[GGA-PBE] K3GaSe3 (P2_1/c, monoclinic), -1.5% biaxial strain in the (010) plane: volume = 32.3 Å³ per atom
[GGA-PBEsol] Hf2SnO6 (P-3m1, trigonal): computed band gap = 2.62 eV
[CHGNet 0.3.0 (machine-learned potential)] Ga4Bi3P (P-43m, cubic): volume = 29.3 Å³ per atom
[r²SCAN] TiV2W3N6 (Imm2, orthorhombic): volume = 9.6 Å³ per atom
[PBE+U] Na4Cr5O12 (P-3, trigonal): net magnetic moment = 0.48 μB per atom
[vdW-DF-cx] 1T-titanium diselenide: computed band gap = 0.00 eV [measured: band gap = 0.08 eV (1T, normal state (1x1x1), 300 K, ARPES)]
[revPBE] hcp nickel (P6_3/mmc, hexagonal): net magnetic moment = 0.66 μB per atom [measured: Ni (Fm-3m): saturation moment per atom = 0.6 μB (bulk)]
[r2SCAN+rVV10] MoSn4S10 (P-3m1) (remark: doubtful: the average over energy may be far from the value at the Fermi level itself, and can even change the other way): density of states within about 0.4 eV of the Fermi level = 0.205 states/eV per atom